Calculated properties

formula	symmetry	system	functional	remark	result	expt.
Cu-In-Au-Sn compound CuIn$_4$AuSn$_4$	C2	(001) in-plane biaxial strain of -0.75%	PBEsol	-	lattice constant a 6.413 Å; lattice constant b 11.57 Å; lattice constant c 6.319 Å; density 8.463 g/cm³; mean distance to the nearest neighbour 2.743 Å; shortest distance from Au to its first shell of neighbours 2.813 Å	-
ordered Sn$_{0.375}$Ge$_{0.625}$	P3m1	-	PBEsol	-	lattice constant a 4.238 Å; lattice constant c 13.93 Å; density 5.513 g/cm³; mean distance to the nearest neighbour 2.542 Å	-
tungsten molybdenum sulfide WMo$_2$S$_6$	P3m1	-	rev-vdW-DF2	-	lattice constant a 3.171 Å; lattice constant c 18.45 Å; density 5.871 g/cm³; mean distance to the nearest neighbour 2.412 Å	-
potassium tin sulfide KSnS$_2$	R$\bar{3}$m	under uniaxial strain of +2% in the [0001] direction	PBEsol	-	lattice constant a 3.915 Å; lattice constant c 22.57 Å; density 3.692 g/cm³; mean distance to the nearest neighbour 2.839 Å; shortest distance from K to its first shell of neighbours 3.181 Å; longest distance from K to its first shell of neighbours 3.181 Å	unstrained KSnS2 (R-3m): a = 3.67, c = 25.61 Å (diffraction)
strontium manganese oxide SrMnO$_3$	C222$_1$	-	PBEsol	not the ground state	lattice constant a 5.437 Å; lattice constant b 9.376 Å; lattice constant c 9.073 Å; density 5.474 g/cm³; mean distance to the nearest neighbour 1.994 Å; shortest distance from Mn to another atom 1.848 Å	a = 5.444, b = 9.421, c = 9.063 Å (4-layer polytype, powder, 100 K, combined neutron and synchrotron X-ray Rietveld refinement, on the paper's own axes)
MgSiO$_3$	Cm	(100) in-plane biaxial strain of -1.5%	PBEsol	-	lattice constant a 12.64 Å; lattice constant b 2.770 Å; lattice constant c 5.897 Å; density 3.316 g/cm³; mean distance to the nearest neighbour 1.739 Å; shortest distance from Mg to its first shell of neighbours 1.822 Å	unstrained MgSiO3 (enstatite, Pbca): density = 3.194 g/cm³ (298 K, X-ray diffraction)
Pb2FeNbO6	P4/mmm	-1.2% biaxial strain in the (001) plane	PBE	not the ground state	lattice constant a 3.940 Å; lattice constant c 8.311 Å; density 8.484 g/cm³; mean distance to the nearest neighbour 2.119 Å; shortest distance from Pb to its first shell of neighbours 2.681 Å; longest distance from Pb to its first shell of neighbours 3.056 Å	unstrained PbNb0.5Fe0.5O3 (alloy, rhombohedral perovskite, R3m): density = 8.47 g/cm³ (ceramic, 298 K, X-ray density, X-ray diffraction)
Fe-Pt-Pd-Ni compound Fe$_2$PtPdNi$_8$	P2/m	(001) in-plane biaxial strain of +2%	PBE	-	lattice constant a 5.252 Å; lattice constant b 3.676 Å; lattice constant c 8.005 Å; density 10.02 g/cm³; mean distance to the nearest neighbour 2.510 Å; shortest distance from Ni to its first shell of neighbours 2.486 Å	-